crystal & symmetry & system & method & remark & ionization potential [eV] & expt. \\
\hline
PbSi$_5$C$_6$ & P31m & (10-10) surface, 14.4 Å film & GGA-PBE & - & 5.88 & - \\
rutile-type zirconium oxide & - & (100) surface, 9.7 Å film & GGA-PBEsol & - & 7.59 & - \\
BN (boron nitride) & Fmm2 & sheet, 4 layers & HSE03 & - & 6.36 & - \\
GaAlSe3 & Cm & (010) surface, 5.7 Å film & vdW-DF & - & 5.27 & - \\
Ga$_2$NP & P3m1 & (11-20) surface, 5.3 Å film & GGA-PBEsol & - & 5.42 & - \\
Cu$_2$InAlO$_4$ & P-3m1 & (10-10) surface, 10.6 Å film & GGA-PBEsol & - & 4.95 & - \\
ZrSeS$_2$ & - & sheet & HSE06@PBE & doubtful & 6.19 & - \\
zinc blende cadmium telluride & F-43m & (110) surface, 4.7 Å film & GGA-PBE & - & 5.41 & ionisation energy 5.8 eV ((110) face) \\
P (phosphorus) & - & Sb$_{P}$ center in a sheet, 3.12% Sb & revTPSS & doubtful & 6.20 & - \\
Cu$_2$WS$_4$ (copper tungsten sulfide) & - & As$_{S}$ center in a sheet, 12.5% As & HSE03 & doubtful & 5.95 & - \\
KNaTe & Pnma & (001) surface, 4.7 Å film & PBE0@PBE & - & 4.10 & - \\
Ta$_2$O$_5$ (tantalum(V) oxide) & Cmmm & (010) surface, 19.5 Å film & GGA-PBEsol & - & 5.64 & - \\
GaAl$_5$P$_2$As$_4$ & Cm & (010) surface, 18.0 Å film & HSE06@PBE & - & 5.70 & - \\
hexagonal Na3Sb & P63/mmc & (0001) surface, 4.8 Å film & r²SCAN & - & 2.80 & Na3Sb (P63/mmc): ionisation energy 3.1 eV (film, photoelectric threshold energy, photoemission threshold) \\
Ga$_2$AlAsSb$_2$ & P3m1 & (11-20) surface, 8.5 Å film & LDA & - & 5.00 & - \\
WSiC2 & R3m & (11-20) surface, 6.2 Å film & GGA-PBEsol & - & 4.60 & - \\